Calculated properties

| Formula | Symmetry | System | Functional | Remark | Result | experiment |
|---|---|---|---|---|---|---|
| orthorhombic Na2CaFeF7 | Ima2, No. 46 | - | PBE+U | - | largest spin moment on one atom 4.440 μB | - |
| B1 CdTe | - | ε_biax = +1% in the (001) plane, all other strains zero | r2SCAN meta-GGA | - | mean Fermi velocity 4.458 10⁵ m/s; energy relative to the unstrained cell 2.070 meV/atom; mean in-plane stress, positive in tension 1.179 GPa | - |
| trigonal VO2 | P-3m1, No. 164 | - | PBE+D3(BJ) | - | volume 10.9 Å³/atom | VO2 (P21/c): volume 9.84 Å³/atom (diffraction) |
| CsTlIBr | P4/mmm | - | DFT (PBE) | - | mean electron effective mass 0.49 m_e | - |
| Sm2O3 | P-3m1 | - | DFT (PBEsol) | - | density of states within about 0.2 eV of the Fermi level 2.497 states/eV per atom; spin polarisation near the Fermi level 100 %; largest spin moment on one atom 5.017 μB | - |
| rhombohedral Li4Co3WO8 | R-3m, No. 166 | - | PBE+U | - | net magnetic moment 0.56 μB/atom | - |
| L21 Ni2ZnGe | - | - | revPBE | - | volume 12.5 Å³/atom | - |
| CoCu | P-6m2 | -1.6% biaxial strain in the (10-10) plane | WC | - | theoretical band gap 0.00 eV | - |
| tetragonal BaMn2Al2O6 | I-42m, No. 121 | - | r2SCAN meta-GGA | - | largest spin moment on one atom 4.490 μB | - |
| K5NBr2 | P4/mmm | - | r2SCAN meta-GGA | doubtful: it includes the strain energy of another functional's geometry | formation energy -0.75 eV/atom | - |
| 2H-AgCoO2 | - | (0001)-plane biaxial strain: +1.5% | PBE+U | - | volume 11.4 Å³/atom | - |
| tetragonal HfSiO4 | I-4m2, No. 119 | in the HfTiO4 lattice | SevenNet-l3i5 (machine-learned potential) | - | lowest optical phonon at the zone centre (negative if imaginary) -302.4 cm⁻¹ | - |
| monoclinic CdMn5Te6 | C2/m, No. 12 | - | LAK | - | density of states within about 0.4 eV of the Fermi level 0.430 states/eV per atom; spin polarisation near the Fermi level 8.31 %; largest spin moment on one atom 4.262 μB | - |
| rhombohedral NiCuAl2 | R3m, No. 160 | - | AM05 | - | theoretical band gap 0.00 eV | - |
| Cu2O | R-3m | +2.4% uniaxial strain along [1-100] | mBJ | - | theoretical band gap 1.33 eV | unstrained Cu2O (phase not stated): band gap 2.1 eV (298 K, from conductivity slope or optical absorption edge, not stated which) |
| WSSe | - | sheet, +4% uniaxial strain along a shortest lattice vector, other dimensions held | WC | - | ionization energy 5.36 eV | - |